LaRu2SiAs in I4mm, at 2 GPa; r²SCAN; softest optical mode frequency at q = 0 (negative if unstable): 119.5 1/cm
CaIr₂Al₃ in P4/mmm; r²SCAN; volume per atom: 16 Å3/atom
Hf₂SnN in R-3m; r²SCAN; volume per atom: 17 Å3/atom
AgCu2SiS4 in I-42m; r²SCAN; ab-plane electron-phonon resistivity at 300 K: 84.56 μΩ-cm; c-axis electron-phonon resistivity at 300 K: 113.6 μΩ-cm; dimensionless electron–phonon coupling λ_el-ph: 0.414; mean free path of electrons at 300 K: 2.695 nm
ScTi₅Ru₂Al₄ in I4mm; r²SCAN; volume per atom: 16 Å3/atom
Cu3Au-type ZnPt₃; SevenNet-0 (machine-learned potential); volume per atom: 15 Å3/atom; vs expt.: volume = 14.75 Å³/atom (diffraction)
Be4Te3Se in Amm2, +1% biaxial strain in the (010) plane; HSE; softest optical mode frequency at q = 0 (negative if unstable): 32.37 1/cm
SiC in P3m1, +3% biaxial strain in the (11-20) plane, other dimensions held; PET-OMAD-S (machine-learned potential); energy difference ΔE with respect to the unstrained lattice: 30.59 meV/atom; average in-plane stress (σ_xx + σ_yy)/2 (tensile > 0): 14.86 GPa
LuTi2Mn3 in P4/mmm; PBEsol+DMFT; calculated bandgap: 0.0 eV
TeBr₃ in Cm, external pressure of 1.5 GPa; HSE06+D3; lattice constant a: 6.650 Å; b-axis length: 11.53 Å; lattice parameter c: 7.008 Å; calculated density: 4.790 g/cm^3; avg. NN distance r_NN: 2.612 Å; smallest first-neighbour distance of bromine: 2.538 Å
Si5Ge3 in P-43m; OFR2 (remark: doubtful: it includes the strain energy of another functional's geometry); mixing energy relative to Ge and Si in the Fd-3m structure: 12.36 meV/atom
ZrNbRu₂ in P4/mmm; GGA-PBEsol; bulk modulus: 224 GPa
MgCN₂ in P6₃/mmc, external pressure of 3 GPa; DD-RSH-CAM; calculated bandgap: 6.4 eV
TiGe in P-6m2; HISS; net spin moment: 0.6 Bohr magnetons per atom
Cs₂OsZnC₆N₆ in Fm-3m; DD-r²SCANH; calculated bandgap: 6.9 eV
SrNiAuZn in R3m; SCAN; average DOS within approximately ±0.2 eV of the Fermi level: 0.433 states/eV per atom; average electron speed at the Fermi level: 5.560 10⁵ m/s
rock-salt InP in Fm-3m; GGA-PBEsol; volume per atom: 20 Å3/atom; vs expt.: InP (F-43m): volume = 25.41 Å³/atom (diffraction)
Mo2ZrN in Cmmm; HSE; formation energy: -0.4 eV atom⁻¹
Al₂AgCu₅ in P4/mmm; MS1; formation energy: -0.2 eV atom⁻¹
InGe2SbSe5 in P3m1; optB88-vdW; formation energy: -0.3 eV atom⁻¹
PtCuZn₄ in C2/m; r²SCAN+D3(BJ)-ATM; average DOS within approximately ±0.2 eV of the Fermi level: 0.280 states/eV per atom
Ga3PAs2 in Imm2, on the lattice of Al3PAs2; HSE; calculated bandgap: 1.8 eV
CsZn₄BiAs₂ in P4/mmm, under uniaxial strain of +2% in the [001] direction, other dimensions fixed; HSE; energy difference ΔE with respect to the unstrained lattice: 1.373 meV/atom; uniaxial tensile stress (negative in compression): 0.847 GPa
CsLaIn₂Br₆ in R3; HSE; softest optical mode frequency at q = 0 (negative if unstable): 29.24 1/cm